Calculated properties

| compound | symmetry | case | theory | remark | result | experiment |
|---|---|---|---|---|---|---|
| Al2O4Zn spinel | Fd-3m, #227 | - | HSE | - | computed largest gap near EF 5.980 eV; computed E_LUMO − E_HOMO 5.980 eV | - |
| SrAl2Te4 | Cccm | Sb substituting for Te (site 2 of 2), 1 in 24 | DD-r2SCANH | doubtful | computed largest gap near EF 1.193 eV | - |
| CsF2 | I4/mmm | - | r2SCAN+SOC | - | computed largest gap near EF 2.269 eV; computed E_LUMO − E_HOMO 2.269 eV | - |
| I5KSn2 | Fmmm, #69 | Ag at the Sn position (Ag_Sn), substitution level 1/8 | HSE | - | computed largest gap near EF 2.270 eV; computed E_LUMO − E_HOMO 0.000 eV | - |
| BaPdI4O12 | P1 | - | HSE12s | - | computed largest gap near EF 4.439 eV; computed E_LUMO − E_HOMO 4.439 eV | band gap = 1.97 eV (UV-vis diffuse reflectance) |
| ordered SnGe0.5Si1.5N4 | C2/m, #12 | Sb at the Si position (Sb_Si) (6-fold site), substitution level 1/6 | GGA-PBEsol | doubtful: the cell isn't fully relaxed | computed largest gap near EF 0.741 eV; computed E_LUMO − E_HOMO 0.000 eV | - |
| Al6P5As | C222 | - | GGA-PBEsol | - | computed largest gap near EF 1.331 eV; computed E_LUMO − E_HOMO 1.331 eV | - |
| In2P2Sr | R-3m, #166 | As at the P position (As_P), substitution level 1/14 | HSE | - | computed largest gap near EF 0.820 eV; computed E_LUMO − E_HOMO 0.820 eV | - |
| ordered LaTa0.5Nb0.5O4 | P2, #3 | - | evGW@r2SCAN | - | computed largest gap near EF 6.129 eV; computed E_LUMO − E_HOMO 6.129 eV | - |
| M'-LuO4Ta | P2/c, #13 | Mo at the Lu position (Mo_Lu), substitution level 1/4 | HSE | doubtful | computed largest gap near EF 3.093 eV | - |
| alpha-NiMoO4 | C2/m | Cd substituting for Ni (site 1 of 2), 1 in 4 | HSE | - | computed largest gap near EF 4.333 eV; computed E_LUMO − E_HOMO 4.333 eV; total spin magnetic moment of the cell 6 μB; maximum site-projected spin moment 1.745 μB | undoped NiMoO4 (C2/m): band gap = 2.2 eV |
| As4In2MgSn | I-42m, #121 | Ca at the Mg position (Ca_Mg), substitution level 1/4 | DD-r2SCANH | - | computed largest gap near EF 0.943 eV; computed E_LUMO − E_HOMO 0.943 eV | - |
| Sr8AuP5 | I-4 | As substituting for P (site 2 of 2), 1 in 10 | HSE | - | computed largest gap near EF 1.626 eV; computed E_LUMO − E_HOMO 1.626 eV | - |
| ordered Ga0.75Al0.25P0.75As0.25 | Pmm2, #25 | Zn at the Al position (Zn_Al), substitution level 1/4 | r²SCAN | - | computed largest gap near EF 1.582 eV; computed E_LUMO − E_HOMO 0.000 eV | - |
| ZnAl2SnN4 | Pm | - | HSE | - | computed largest gap near EF 2.109 eV; computed E_LUMO − E_HOMO 2.109 eV | - |
| ordered In0.5Al0.5P0.5Sb0.5 | P222_1, #17 | As at the Sb position (As_Sb), with 12.5% arsenic | LC-ωPBE | doubtful: differences from other cells or methods may come from unequal k-meshes, smearings or other settings | computed largest gap near EF 5.268 eV; computed E_LUMO − E_HOMO 5.268 eV | - |